Calculated properties

Al2In3BN6 (No. 157)
functional: GW (G0W0 from PBE)
calculated band gap Eg: 1.43 eV

PbSi2N4 (No. 160)
functional: LDA
calculated band gap Eg: 0.00 eV

ZrMo2N3 (Cmc21), (010) surface, 7.5 Å film
functional: r2SCAN
calculated band gap Eg: 0.00 eV

wurtzite GaP (P63mc), (10-10) surface, 13.3 Å film
functional: PBEsol
calculated band gap Eg: 1.24 eV
experiment: GaP (P63mc): band gap 2.19 eV (nanostructure, film, 10 K, photoluminescence excitation)

vacancy-ordered double perovskite SnRb2Br6
functional: PBE+D3(BJ)
calculated band gap Eg: 1.19 eV

ordered Sn0.5Si0.5O2 (No. 65)
functional: HSEsol
calculated band gap Eg: 3.95 eV

Ti3F6Br5Cl (No. 5)
functional: PBE+D3(BJ)
calculated band gap Eg: 0.64 eV

2H-WTe2 (No. 194), freestanding sheet, 4 layers
functional: r2SCAN+rVV10
calculated band gap Eg: 1.06 eV
experiment: WTe2 (1T'): band gap 0.06 eV (monolayer, film, epitaxial, approximate, spin-orbit gap, STS and ARPES)

sulvanite VCu3S4
functional: PBEsol
calculated band gap Eg: 1.05 eV
experiment: optical gap 1.3 eV (at an unstated temperature, by infrared absorption)

NiCo4Fe5 (No. 123), (110) surface plane, 5.9 Å film
functional: PBEsol
calculated band gap Eg: 0.00 eV

rhombohedral graphite (C), freestanding sheet, 2 layers
functional: HSE06
calculated band gap Eg: 0.00 eV
experiment: C (graphene): band gap 0.0 eV (monolayer, large-area graphene, zero-gap)

Nb2AsP (Pc), (010) surface, 4.8 Å film
functional: PBEsol
calculated band gap Eg: 0.00 eV

ordered Mg3As1.5P0.5 (No. 166)
functional: HSE06
calculated band gap Eg: 1.33 eV

InAl2P3 (P3m1), (11-20) surface, 7.9 Å film
functional: PBEsol
calculated band gap Eg: 1.32 eV

ordered Ge0.5Si0.5O2 (No. 31), (100) surface plane, 4.2 Å film
functional: HSE06@PBE
calculated band gap Eg: 1.88 eV

CaSi2, thin film exposing the (11-20) face, about 8 Å thick, with Sr for the outermost Ca
functional: PBE
calculated band gap Eg: 0.00 eV